Simulation summary

r²SCAN gives NbFe₃Ni₁₂ [Im3̄m] a ρ_calc of 8.97 g/cm³, a signed distance to the hull of all other phases (positive above) of 35 meV/atom, an E_coh per atom of 4.90 eV per atom and a D(EF) of 0.62 per eV per atom.
r²SCAN gives CaZnSi [P-6m2] a modulus of elasticity in shear of 42 GPa and a modulus of elasticity of 102 GPa.
r²SCAN gives In₂TeSe₄ [I4/m] (elements: metals) a minimum swap energy ΔE_swap over pairs of unlike atoms of 2.04 eV.
PBEsol gives DyNi₂P₂ [I4/mmm] (remark: 4f moments left out) a magnetization M of 0.00 μ_B/atom.
PBEsol predicts that Ca₂CrNbO₆ [P2₁/c] has a ρ_calc of 4.74 g/cm³ and a signed distance to the hull of all other phases (positive above) of -29 meV/atom.
r²SCAN predicts that Co₂AlGe₂ [P3̄m1] has a V/N of 13.2 Å^3/atom.
r²SCAN predicts that LaY₄Ag₅ [P4/mmm] has a ρ_calc of 6.99 g/cm³, a signed distance to the hull of all other phases (positive above) of 3 meV/atom, an E_coh per atom of 3.79 eV per atom and a D(EF) of 0.62 per eV per atom.
r²SCAN predicts that MnCo5Ga2 [I4/mmm] has a formation energy of -0.14 eV per atom.
r²SCAN gives Fe2AlGe [Fm-3m] a bulk modulus B0 of 121 GPa.
r²SCAN predicts that the (100) surface plane of LaSiO [P4/nmm] (remark: perhaps lowered by a distortion) has a surface formation energy of 0.13 J/m2.
HSE06+D3 predicts that SeF₆ [R3̄] has a magnetization M of 0.00 μ_B/atom.
RPBE gives the (103) surface plane of FeCuAl [P4/nmm] (slab: large) an E_ads(O) from RPBE of -0.673 eV.
HSE06 gives Cu₂ZnSiSe₂S₂ [C2] a calculated smallest direct band-gap energy Eg,dir of 2.11 eV and a calculated Eg (with SOC) of 2.07 eV.
r²SCAN gives the (10-11) surface of Y2Mn5Co12 [R-3m] a work function Φ of 3.70 eV.
r2SCAN+rVV10 gives Mg₂HfIn₃ [Cmmm] a magnetization M of 0.00 μ_B/atom.
r²SCAN predicts that NaCuHfSe₃ [Pnma] has a modulus of elasticity in shear of 19 GPa and a modulus of elasticity of 48 GPa.
r²SCAN predicts that the (041) surface of Sc4O [Cmce] has a r2SCAN E_ads(NH₃, molecular) of -1.00 eV.
r²SCAN gives Cu₅Ge₂ [Cmcm] a ρ_calc of 8.29 g/cm³, a signed distance to the hull of all other phases (positive above) of 73 meV/atom, an E_coh per atom of 3.82 eV per atom and a D(EF) of 0.34 per eV per atom.
B3LYP gives CuAu31S16 [R-3m] a calculated Eg (with SOC) of 2.91 eV, a ρ_calc of 8.85 g/cm³ and a signed distance to the hull of all other phases (positive above) of 0 meV/atom.
r²SCAN gives a neutral O vacancy in spinel MgGa2O4 [Fd-3m] (O-rich) an E_f of 5.91 eV.
r²SCAN gives Sc6CoNi2 [I4/mcm] a maximum local moment m_max of 0.98 μ_B, a spontaneous magnetization of 0.00 T, a spin polarization ratio at the Fermi energy (absolute value) of 0.00 % and an energy of the lowest non-ferromagnetic order relative to the ferromagnetic state of -22 meV per magnetic atom.
r2SCAN+rVV10 predicts that the (211) surface plane of SrCuGa [P2₁3] has a surface formation energy of 1.03 J/m2.
r²SCAN gives the (110) surface plane of Heusler Co₂VSn (nonmagnetic calculation) a work function Φ of 4.62 eV.
PBEsol ΔSCF, scaled to measurement gives Gd3Ga5O12 [Ia-3d] an estimated energy of the first Ce³⁺ 4f–5d absorption band of 2.87 eV.